DFT results

Sr₂OTe [P4/nmm, No. 129], P dopant on a Te site (PTe), 1 out of 8 / HISS / calculated E_gap (HOMO-LUMO): 1.579 eV / net spin magnetisation per cell: 1 μ_B
Y₂PtNi₃Si₄ [P-4m2, No. 115], neutral antisite Pt on the Si sublattice (PtSi) (site 1 of 3), 30-atom supercell / HSE06 / near-Fermi-level density of states (DOS, window half-width ≈ 0.4 eV): 0.423 states/eV per atom
Cu₂GeS₃ [Imm2, No. 44], (010) face, 11.0 Å slab / r2SCAN / surface energy per unit area: 0.38 J m-2
ZnO [Pnma, No. 62], (001) face, 7.8 Å slab / HSE06 / calculated energy gap: 3.03 eV; vs experimental value: bulk ZnO (wurtzite, P63mc): band gap = 3.37 eV (bulk)
MgZrNb2O8 [P2], Lu substituting for Zr, 1 in 4 / optPBE-vdW (remark: doubtful: it includes the strain energy of another functional's geometry) / energy of substitution: 2.16 eV
BaPd₄B [Pnma, No. 62], (001) face, 11.9 Å slab / SevenNet-0 (machine-learned potential) / surface energy per unit area: 0.68 J m-2
NaAgGa₂Se₄ [I-4, No. 82] / r²SCANh / average volume per atom: 25.6 Å^3/atom
Pb₄SnS₅ [R-3m, No. 166], (11-20) face, 8.3 Å slab / PBEsol / average nearest-neighbor distance: 2.697 Å / film thickness (nucleus to nucleus): 6.424 Å / smallest interatomic separation: 2.596 Å
HfNbSn₂S₈ [P3m1, No. 156], Sb dopant on a Sn site (SbSn) (site 2 of 2), 1 out of 6 / HSE06+D3(BJ) / near-Fermi-level density of states (DOS, window half-width ≈ 0.4 eV): 0.208 states/eV per atom
β-Be₃N₂ / r2SCAN / average volume per atom: 6.8 Å^3/atom; vs experimental value: Be3N2 (Ia-3): volume = 6.75 Å³/atom (diffraction)
LaZrNi₄Ga₂ [P-6m2, No. 187], Pb dopant on a Ga site (PbGa), 1 out of 8 / r²SCAN+rVV10 / near-Fermi-level density of states (DOS, window half-width ≈ 0.4 eV): 0.667 states/eV per atom
Nb₃N₂ [R-3c, No. 167] / PBEsol / elastic constant C33: 446.6 GPa / elastic constant C44: 146.3 GPa / polycrystalline Poisson's ratio ν (Hill average): 0.297 / longitudinal sound velocity vl (polycrystalline): 7.560 km/s / aggregate shear-wave velocity VS: 4.060 km/s / Debye temperature derived from elastic moduli: 586.6 K
LaCoNi [P-6m2, No. 187], neutral antisite Ni on the Co sublattice (NiCo), 24 atoms per supercell, pure elements as reference / MACE-MPA-0 (machine-learned potential) / formation enthalpy: -0.53 eV
CoCu [R-3m, No. 166], (10-11) face, 6.4 Å slab / PBEsol / total magnetic moment per atom: 0.82 μB per atom
CoCu3Al4 [P4/mmm] / PBEsol+DMFT / largest persistent d-electron local moment in the paramagnet: 0.244 μ_B / largest instantaneous d-electron local moment: 1.304 μ_B / quasi-particle mass in units of the bare band mass: 1.290
CuIn₂Sb₂ [P2₁/c, No. 14], (001) face, 8.4 Å slab / r2SCAN / surface energy per unit area: 0.37 J m-2
SrCu [Pnma], neutral Cu vacancy (site 2 of 2), 32-atom cell / BEEF-vdW / near-Fermi-level density of states (DOS, window half-width ≈ 0.4 eV): 0.583 states/eV per atom
Y₆Ga₂Al [P-62m, No. 189], neutral antisite Al on the Y sublattice (AlY) (11-fold site), 27 atoms per supercell, pure elements as reference / HSE06 (remark: doubtful: it includes the strain energy of another functional's geometry) / formation enthalpy: 0.46 eV
Sc₃Ta₂NbC₆ [C2/m, No. 12], (010) face, 14.3 Å slab / PBEsol / near-Fermi-level density of states (DOS, window half-width ≈ 0.2 eV): 0.248 states/eV per atom
Sc₂HfTiIr₃ [Cm, No. 8] / r2SCAN / average volume per atom: 18.3 Å^3/atom
HfCoGe [Pnma], (001) surface, 10.7 Å film / r2SCAN / average nearest-neighbor distance: 2.472 Å / film thickness (nucleus to nucleus): 9.402 Å / smallest interatomic separation: 2.314 Å
Sr₄Cu₂Al₃ [C2/m, No. 12], (110) face, 7.8 Å slab / HSEsol (remark: doubtful: it includes the strain energy of another functional's geometry) / surface energy per unit area: 0.67 J m-2
Zr2Co2Sn [P4/mbm] / r2SCAN / average volume per atom: 16.8 Å^3/atom
Ti₅Cu₂Ni [I4/mmm, No. 139] / mBEEF / heat of formation: -0.07 eV atom⁻¹
HgZn₃S₃Te [P3m1, No. 156], P dopant on a S site (PS) (next to 3 Hg and 1 Zn), 1 out of 12 / r2SCAN / energy of substitution: 1.20 eV
CaNi₂Ga [P6₃/mmc, No. 194], (10-10) face, 10.6 Å slab / vdW-DF3-opt1 (remark: doubtful) / near-Fermi-level density of states (DOS, window half-width ≈ 0.2 eV): 0.791 states/eV per atom
FeAlO₄ [I4₁md, No. 109], (110) face, 8.7 Å slab / HSE06 (remark: not the ground state) / EA: 7.39 eV
PdTl₂F₆ [Fm-3m, No. 225], Ge dopant on a Tl site (GeTl), 1 out of 8 / HSE06 / calculated largest spacing between adjacent energy levels near the Fermi level: 1.522 eV / calculated E_gap (HOMO-LUMO): 0.155 eV / net spin magnetisation per cell: 1 μ_B / largest single-site spin moment (m_max): 0.277 μ_B
Zr₇SnNb₂C₄N₆ [Cm, No. 8], pair arrangement: intermediate / r2SCAN (remark: doubtful: the reference from which the result counts may be unsound) / pair association energy (negative favors association): -0.190 eV
Sc₄PdCu₂Ga [R-3m, No. 166], (10-10) face, 5.3 Å slab / r2SCAN / near-Fermi-level density of states (DOS, window half-width ≈ 0.2 eV): 0.866 states/eV per atom
K2TlBr3 [Immm], (001) surface, 13.9 Å film / SevenNet-0 (machine-learned potential) / surface energy per unit area: 0.19 J m-2
Ag8In2Sn [P-1], neutral Sn-on-In antisite, 33-atom cell / r²SCAN+SOC / near-Fermi-level density of states (DOS, window half-width ≈ 0.4 eV): 0.275 states/eV per atom